rutile tin dioxide [P4$_2$/mnm], -1.2% isotropic strain within the (110) plane
functional: rigid-ion Morse (force field)
E(ε) − E(0): 5.746 meV/atom
mean in-plane stress (negative in compression): -6.570 GPa

In$_2$BPAs$_2$ [I$\bar{4}$m2]
functional: PBE
formation energy from the elements: 0.10 eV per atom

cadmium silicon phosphide [I$\bar{4}$2d], in the unit cell of CdSiAs$_2$
functional: PBEsol
⟨d$_{NN}$⟩: 2.419 Å
avg. NN distance at the P site (4 neighbors): 2.498 Å

CoNiCu2 [P3m1]
functional: PBE
remark: doubtful: it includes the strain energy of another functional's geometry
formation energy from the elements: 0.04 eV per atom

SrEuTi$_2$O$_6$ [Fm$\bar{3}$m]
functional: WC
DOS(E$_F$): 0.352 states/eV per atom
spin polarization near the Fermi level: 62.39 %
max. atomic spin moment m$_s$: 6.568 μB

MnFeNi$_6$ [P4/mmm], -0.8% isotropic strain within the (001) plane
functional: LDA
N(E) within ~0.4 eV of E$_F$: 1.040 states/eV per atom
spin polarization near the Fermi level: -8.91 %
max. atomic spin moment m$_s$: 2.791 μB
E(ε) − E(0): 1.347 meV/atom
mean in-plane stress (negative in compression): -2.626 GPa

rutile magnesium fluoride [P4$_2$/mnm]
functional: PBE
volume: 11.3 Å³/atom
measured: volume 10.73 Å³/atom (diffraction)

Hf$_2$NbVN$_4$ [C2/m], under uniaxial strain of +1.6% in the [010] direction
functional: PBEsol
volume: 10.6 Å³/atom

TaSiC2 [R3m], -2.4% uniaxial strain along [1-100]
functional: LDA
N(E) within ~0.2 eV of E$_F$: 0.402 states/eV per atom
⟨v$_F$⟩: 3.623 10⁵ m/s

HfZrCl$_6$ [P312], under an applied pressure of 3 GPa
functional: LDA
N(E) within ~0.2 eV of E$_F$: 0.632 states/eV per atom

In$_2$AlGaS$_6$ [R3]
functional: PBE+D3(BJ)
harmonic mean of the directional hole effective masses: 0.656 mₑ

AlBN$_2$ [Pm], -1.2% isotropic strain within the (001) plane
functional: LDA
remark: doubtful: it relaxed to a cell whose proportions differ from the given one's by over 8%
mean in-plane stress (negative in compression): 5.710 GPa